## 4H hexagonal Ag, +1.2% uniaxial strain parallel to [11-20]
DFT-r2SCAN results
remark: without LO-TO splitting
highest phonon wavenumber at q = 0 (without LO–TO splitting): 168 cm-1

## MgSc2SiN4 (I-42m)
DFT-r2SCAN results
remark: without LO-TO splitting
highest phonon wavenumber at q = 0 (without LO–TO splitting): 773 cm-1

## β-MoB
DFT-r2SCAN results
remark: without LO-TO splitting
highest phonon wavenumber at q = 0 (without LO–TO splitting): 696 cm-1

## Sn3SbO4F3 (R3)
SevenNet-0 (machine-learned potential) results
remark: without LO-TO splitting
highest phonon wavenumber at q = 0 (without LO–TO splitting): 640 cm-1

## NbCd3 (Pm-3m)
PET-OMAD-S (machine-learned potential) results
remark: without LO-TO splitting
highest phonon wavenumber at q = 0 (without LO–TO splitting): 186 cm-1

## LaRu2SiAs (I4mm), (001) biaxial strain, ε = -0.5%
DFT-r2SCAN results
remark: without LO-TO splitting
highest phonon wavenumber at q = 0 (without LO–TO splitting): 378 cm-1

## LaH2I (R-3m)
vdW-DF-cx results
remark: without LO-TO splitting
highest phonon wavenumber at q = 0 (without LO–TO splitting): 1057 cm-1

## Hf2SSe3 (C2/m)
rVV10 results
remark: without LO-TO splitting
highest phonon wavenumber at q = 0 (without LO–TO splitting): 281 cm-1

## Sr2CaO3 (P-3m1), (0001) biaxial strain, ε = -1%
rigid-ion Morse (force field) results
remark: without LO-TO splitting
highest phonon wavenumber at q = 0 (without LO–TO splitting): 514 cm-1

## sphalerite-type CdTe, +1% uniaxial strain parallel to [001]
DFT-r2SCAN results
remark: without LO-TO splitting
highest phonon wavenumber at q = 0 (without LO–TO splitting): 137 cm-1
measured: unstrained CdTe (F-43m): highest zone-centre phonon 141 cm⁻¹ (Raman scattering)

## CaCo2SiSb (I4mm), (001) biaxial strain, ε = -1.2%
DFT-r2SCAN results
remark: without LO-TO splitting
highest phonon wavenumber at q = 0 (without LO–TO splitting): 400 cm-1

## ZnSn2C3N6 (C2/m), at 16 GPa
DFT-HSE06 results
remark: without LO-TO splitting
highest phonon wavenumber at q = 0 (without LO–TO splitting): 2092 cm-1